Formula, Space group, Case, Functional, Remark, Formation energy [eV/atom], experiment
corundum-type In2O3, R-3c, -, DFT-LDA, doubtful: it includes the strain energy of another functional's geometry, -1.87, "formation enthalpy -925.92 kJ/mol (α, 298 K)"
CSi2, "Imma, #74", -, DFT (PBE), doubtful: it includes the strain energy of another functional's geometry, 0.43, -
Pt2GeSi, Pmc21, -, r2SCAN meta-GGA, doubtful: it includes the strain energy of another functional's geometry, -0.56, -
beta-potassium bismuth disulfide, -, -, r2SCAN+rVV10, doubtful: it includes the strain energy of another functional's geometry, -1.00, -
NaAgO, I4/mmm, -, MACE-MPA-0+D3(BJ) (machine-learned potential), -, -0.90, -
TiNbHfGeO8, "P222, #16", -, AM05, doubtful: it includes the strain energy of another functional's geometry, -2.69, -
TaGeSi, "Fdd2, #43", -, DFT (PBE), doubtful: it includes the strain energy of another functional's geometry, -0.24, -
thiospinel CuTi2S4, Fd-3m, -, AM05, -, -1.26, -
Hf3ZrSe8, P2/m, "sheet, 1 layer", PET-OMAD-S+D3(BJ) (machine-learned potential), -, -1.13, -
Mn2AuAl, Pmmm, -, PET-OMat-S (machine-learned potential), -, -0.14, -
RbKTc2O8, I-4, -, SevenNet-l3i5 (machine-learned potential), -, -1.70, -
In4P2AsSb, Cm, -, DFT (PBEsol), doubtful: it includes the strain energy of another functional's geometry, -0.13, -
GaInSeTe, "P3m1, #156", -, DFT-LDA, doubtful: it includes the strain energy of another functional's geometry, -0.36, -
WC-type TaC, P-6m2, -, DFT-LDA, doubtful: it includes the strain energy of another functional's geometry, -0.24, "TaC (cubic, Fm-3m): formation enthalpy -143.1 kJ/mol, or -0.7416 eV/atom (298 K)"
HfSiO4, Cmmm, -, DFT (PBEsol), doubtful: it includes the strain energy of another functional's geometry, -3.06, "HfSiO4 (I41/amd): formation enthalpy -3.542 eV/atom (powder, 298 K, drop solution calorimetry)"
CoPdNi, P3m1, -, DFT-LDA, doubtful: it includes the strain energy of another functional's geometry, 0.10, -